compound	space group	case	observed	theory	result
tetragonal Rb$_{2}$TiClBr$_{5}$	I4mm	-	-	DFT-HSE06	mass density 3.623 g/cm^3; average nearest-neighbor distance ⟨d$_{NN}$⟩ 2.743 angstrom; cell parameter a 7.541 angstrom; unit-cell edge length c 10.54 angstrom; mean Ti-site bond distance (CN = 6) 2.479 angstrom
rhombohedral NaAlS$_{2}$	R$\bar{3}$m	-	-	DFT-HSE06	mass density 2.222 g/cm^3; average nearest-neighbor distance ⟨d$_{NN}$⟩ 2.464 angstrom; cell parameter a 3.583 angstrom; unit-cell edge length c 23.01 angstrom; mean Na-site bond distance (CN = 2) 2.553 angstrom
tetragonal AcInOTe$_{2}$	P4/nmm	-	-	DFT-HSE06	mass density 7.248 g/cm^3; average nearest-neighbor distance ⟨d$_{NN}$⟩ 2.659 angstrom; cell parameter a 4.387 angstrom; unit-cell edge length c 14.59 angstrom; mean radius of the first coordination shell around the tellurium site 2.779 angstrom
monoclinic In$_{4}$NP$_{2}$As	Pm	-	-	DFT-PBEsol	mass density 5.473 g/cm^3; average nearest-neighbor distance ⟨d$_{NN}$⟩ 2.369 angstrom; cell parameter a 6.584 angstrom; b lattice parameter 4.009 angstrom; unit-cell edge length c 7.014 angstrom; cell angle beta (conventional cell) 90.45 degrees
tetragonal Na$_{2}$Sc$_{2}$As$_{2}$O	I4/mmm	-	-	r2SCAN+rVV10	mass density 3.627 g/cm^3; average nearest-neighbor distance ⟨d$_{NN}$⟩ 2.502 angstrom; cell parameter a 4.285 angstrom; unit-cell edge length c 15.04 angstrom; mean Na-site bond distance (CN = 14) 3.349 angstrom
tetragonal Ti$_{2}$TaIr	P4$_{2}$/mmc	-	-	DFT-r2SCAN	mass density 12.08 g/cm^3; average nearest-neighbor distance ⟨d$_{NN}$⟩ 2.594 angstrom; cell parameter a 5.024 angstrom; unit-cell edge length c 5.108 angstrom; shortest Ir nearest-neighbor distance 2.810 angstrom
cubic K$_{2}$SiF$_{6}$	Fm$\bar{3}$m	-	density = 2.665 g/cm³ (hieratite), a = 8.133 Å (299 K, powder X-ray diffractometer)	DFT-PBEsol	mass density 2.782 g/cm^3; average nearest-neighbor distance ⟨d$_{NN}$⟩ 1.967 angstrom; cell parameter a 8.071 angstrom; mean K-site bond distance (CN = 12) 2.870 angstrom
cubic LaSm$_{3}$N$_{4}$	Pm$\bar{3}$m	-3.6% [110] uniaxial strain	-	DFT-PBEsol	mass density 8.479 g/cm^3; average nearest-neighbor distance ⟨d$_{NN}$⟩ 2.495 angstrom; smallest first-neighbour distance of samarium 2.495 angstrom; largest Sm–ligand distance in the first coordination shell 2.544 angstrom; mean lateral strain ε$_{lat}$ 0.945 %
orthorhombic IrCo$_{6}$Pt$_{5}$	Cmmm	-	-	DFT-r2SCAN	mass density 15.81 g/cm^3; average nearest-neighbor distance ⟨d$_{NN}$⟩ 2.614 angstrom; cell parameter a 3.841 angstrom; b lattice parameter 11.24 angstrom; unit-cell edge length c 7.401 angstrom; mean Pt-site bond distance (CN = 12) 2.664 angstrom
monoclinic InB$_{3}$P$_{3}$As	Cm	-	-	DFT-r2SCAN	mass density 4.243 g/cm^3; average nearest-neighbor distance ⟨d$_{NN}$⟩ 2.070 angstrom; cell parameter a 12.99 angstrom; b lattice parameter 3.442 angstrom; unit-cell edge length c 6.138 angstrom; cell angle beta (conventional cell) 116.0 degrees
δ-Ni$_{5}$Ga$_{3}$	-	-	a = 6.72, b = 7.53, c = 3.77 Å (diffraction, on the paper's own axes)	DFT-r2SCAN	mass density 9.075 g/cm^3; average nearest-neighbor distance ⟨d$_{NN}$⟩ 2.441 angstrom; cell parameter a 6.683 angstrom; b lattice parameter 7.436 angstrom; unit-cell edge length c 3.701 angstrom; mean Ga-site bond distance (CN = 12) 2.552 angstrom
Rh2BiAsS2	P21	-	-	DFT-HSE06	mass density 8.638 g/cm^3; average nearest-neighbor distance ⟨d$_{NN}$⟩ 2.393 angstrom; cell parameter a 5.961 angstrom; b lattice parameter 5.965 angstrom; unit-cell edge length c 5.991 angstrom; cell angle beta (conventional cell) 91.70 degrees
C4H6N2Se4	P-1	at 1 GPa	-	HSE06+D3	mass density 3.205 g/cm^3; average nearest-neighbor distance ⟨d$_{NN}$⟩ 1.315 angstrom; mean radius of the first coordination shell around the selenium site 1.894 angstrom
tetragonal MoCo$_{2}$Ti	I$\bar{4}$m2	at a pressure of 10 GPa	-	DFT-r2SCAN	mass density 8.864 g/cm^3; average nearest-neighbor distance ⟨d$_{NN}$⟩ 2.511 angstrom; shortest Mo nearest-neighbor distance 2.511 angstrom
orthorhombic Pd$_{2}$Ni	Pnma	spins antiparallel between neighbouring (010) planes	-	DFT-r2SCAN	mass density 10.84 g/cm^3; average nearest-neighbor distance ⟨d$_{NN}$⟩ 2.593 angstrom
monoclinic InAl$_{2}$B$_{2}$As$_{5}$	C2	Cm ordering, 53% unlike pairs	-	DFT-HSE06	mass density 4.783 g/cm^3; average nearest-neighbor distance ⟨d$_{NN}$⟩ 2.228 angstrom
tetragonal NdSb$_{2}$O$_{4}$Cl	P4/mmm	-	-	DFT-PBEsol	mass density 6.453 g/cm^3; average nearest-neighbor distance ⟨d$_{NN}$⟩ 2.331 angstrom; cell parameter a 3.803 angstrom; unit-cell edge length c 8.668 angstrom; mean Sb-site bond distance (CN = 4) 2.166 angstrom
trigonal HfWS$_{2}$Te$_{2}$	P3m1	-	-	r2SCAN+rVV10	mass density 7.938 g/cm^3; average nearest-neighbor distance ⟨d$_{NN}$⟩ 2.584 angstrom; cell parameter a 3.590 angstrom; unit-cell edge length c 12.78 angstrom; mean W-site bond distance (CN = 6) 2.603 angstrom
trigonal Sn$_{3}$Se$_{2}$Te	P$\bar{3}$m1	-	-	rev-vdW-DF2	mass density 6.142 g/cm^3; average nearest-neighbor distance ⟨d$_{NN}$⟩ 3.046 angstrom; cell parameter a 4.344 angstrom; unit-cell edge length c 10.62 angstrom; mean radius of the first coordination shell around the tin site 3.058 angstrom
cubic Co$_{6}$PtPd	Fm$\bar{3}$m	-	-	DFT-PBEsol	mass density 11.68 g/cm^3; average nearest-neighbor distance ⟨d$_{NN}$⟩ 2.544 angstrom; cell parameter a 7.196 angstrom; mean Co-site bond distance (CN = 12) 2.544 angstrom
CoPt3Fe4	C2/m	-	-	DFT-r2SCAN	mass density 13.39 g/cm^3; average nearest-neighbor distance ⟨d$_{NN}$⟩ 2.604 angstrom; cell parameter a 17.08 angstrom; b lattice parameter 2.711 angstrom; unit-cell edge length c 4.663 angstrom; cell angle beta (conventional cell) 94.83 degrees
orthorhombic Zr$_{2}$Nb$_{4}$FeAs$_{2}$	Amm2	-	-	DFT-r2SCAN	mass density 8.051 g/cm^3; average nearest-neighbor distance ⟨d$_{NN}$⟩ 2.632 angstrom; cell parameter a 3.467 angstrom; b lattice parameter 12.54 angstrom; unit-cell edge length c 7.210 angstrom; mean radius of the first coordination shell around the niobium site 3.016 angstrom
monoclinic Si$_{4}$H$_{8}$N$_{2}$S$_{2}$	C2/c	-	-	r2SCAN+rVV10	mass density 1.603 g/cm^3; average nearest-neighbor distance ⟨d$_{NN}$⟩ 1.563 angstrom; cell parameter a 14.90 angstrom; b lattice parameter 4.749 angstrom; unit-cell edge length c 12.73 angstrom; cell angle beta (conventional cell) 102.0 degrees
tetragonal AsGaO$_{3}$	P4mm	-	-	HSE06+D3	mass density 5.554 g/cm^3; average nearest-neighbor distance ⟨d$_{NN}$⟩ 1.894 angstrom; cell parameter a 3.483 angstrom; unit-cell edge length c 4.748 angstrom; mean As-site bond distance (CN = 4) 2.058 angstrom